Computed values

[r²SCAN] B7N4P3 [R3m], +1.5% biaxial strain in the (0001) plane: DOS within ~0.4 eV of EF = 0.024 states/eV per atom
[r²SCAN] VMnB4 [Pmmm] (remark: doubtful: it includes the strain energy of another functional's geometry): formation energy from the elements = -0.49 eV atom⁻¹
[PBE] tetragonal Sn4CoLi [I4/mcm]: formation energy from the elements = -0.15 eV atom⁻¹
[PBE] 3C-SiC [F-43m], +0.5% biaxial strain in the (001) plane: total energy per atom referenced to zero strain = 0.671 meV/atom, mean in-plane stress σ∥ (positive = tensile) = 2.096 GPa
[r²SCAN] tetragonal ZrNbN2 [P4/mmm]: lowest zone-centre optic mode frequency (negative when imaginary) = 122.8 cm-1
[HSE06@PBE] hexagonal WS2 [P63/mmc], +4.5% [11-20]/[0001] shear strain: calculated minimum direct energy gap = 2.361 eV [measured: unstrained WS2 (P63/mmc): smallest direct gap = 1.97 eV (spectroscopic ellipsometry)]
[GFN1-xTB (tight binding)] 3R-NbS2 [R3m]: mean atomic volume = 15.9 Å^3/atom
[LDA] orthorhombic Ni2PtMn [Pmm2], -1% (001) biaxial strain: net spin moment = 1.11 μ_B/atom
[SCAN] K3SbTe4 [I-43m]: calculated minimum direct energy gap = 0.552 eV
[LDA] tetragonal Ga2PSb [P-4m2], keeping the Ga2AsSb lattice: modulus of rigidity (Hill average) = 39.19 GPa, E_VRH = 93.91 GPa, C11 = 108.7 GPa, C12 = 13.83 GPa, C13 = 32.45 GPa, C33 = 91.71 GPa
[EAM (force field)] L11 PdPt, -1% (0001) biaxial strain: mean atomic volume = 14.6 Å^3/atom
[LDA] orthorhombic In2AsSb [C222], uniaxially strained by -1.5% along [100]: DOS within ~0.2 eV of EF = 0.390 states/eV per atom, total energy per atom referenced to zero strain = 1.136 meV/atom, uniaxial stress (tension positive) = -1.108 GPa